DFT results

Formula; Symmetry; Case; Method; Calculated minimum direct band gap [eV]; observed
hexagonal BiTeCl; P6_3mc; under biaxial strain of +4.5% in the (0001) plane; GW (G₀W₀@PBE); 1.364; BiTeCl (P63mc): band gap 0.77 eV (an absorption edge that doping may raise slightly, at 5 K, by infrared transmission, on thin flakes)